DFT results

MgZr3C in Pm-3m by DFT (PBEsol) -> ν (Hill average) 0.225, polycrystalline longitudinal sound velocity 6.650 km/s, transverse sound velocity vt of the polycrystalline aggregate 3.963 km/s, Debye temperature from elastic constants 490.1 K
orthorhombic intermetallic Sr2AuCu in Amm2 by DFT (PBEsol) -> ν (Hill average) 0.286, polycrystalline longitudinal sound velocity 3.080 km/s, transverse sound velocity vt of the polycrystalline aggregate 1.688 km/s, Debye temperature from elastic constants 185.0 K
RuNiGaAl in Pmmm by DFT (PBEsol) -> ν (Hill average) 0.289, polycrystalline longitudinal sound velocity 6.277 km/s, transverse sound velocity vt of the polycrystalline aggregate 3.420 km/s, Debye temperature from elastic constants 488.7 K
cubic intermetallic TiFeIrIn in F-43m by HSE06 hybrid DFT -> ν (Hill average) 0.261, polycrystalline longitudinal sound velocity 5.627 km/s, transverse sound velocity vt of the polycrystalline aggregate 3.198 km/s, Debye temperature from elastic constants 432.1 K
TaPtGa in F-43m by vdW-DF3-opt1 -> ν (Hill average) 0.333, polycrystalline longitudinal sound velocity 4.557 km/s, transverse sound velocity vt of the polycrystalline aggregate 2.281 km/s, Debye temperature from elastic constants 290.3 K
cubic intermetallic TiAl7 in Fm-3m by DFT (PBEsol) -> ν (Hill average) 0.329, polycrystalline longitudinal sound velocity 6.852 km/s, transverse sound velocity vt of the polycrystalline aggregate 3.462 km/s, Debye temperature from elastic constants 459.2 K
cubic intermetallic RuCu7 in Fm-3m by DFT (PBEsol) -> ν (Hill average) 0.360, polycrystalline longitudinal sound velocity 5.196 km/s, transverse sound velocity vt of the polycrystalline aggregate 2.431 km/s, Debye temperature from elastic constants 359.0 K
γ-MgAgSb by DFT (PBEsol) -> ν (Hill average) 0.368, polycrystalline longitudinal sound velocity 3.877 km/s, transverse sound velocity vt of the polycrystalline aggregate 1.774 km/s, Debye temperature from elastic constants 210.6 K [observed: MgAgSb (I-4c2): longitudinal speed of sound 3.36 km/s, transverse speed of sound 1.715 km/s]
cubic barium lanthanum gallium oxide BaLaGa2O6 in Fm-3m by DFT (PBEsol) -> ν (Hill average) 0.345, polycrystalline longitudinal sound velocity 5.837 km/s, transverse sound velocity vt of the polycrystalline aggregate 2.840 km/s, Debye temperature from elastic constants 414.4 K
trigonal intermetallic CoNi3Cu8 in P-3m1 by DFT (PBEsol) -> ν (Hill average) 0.327, polycrystalline longitudinal sound velocity 5.528 km/s, transverse sound velocity vt of the polycrystalline aggregate 2.805 km/s, Debye temperature from elastic constants 421.4 K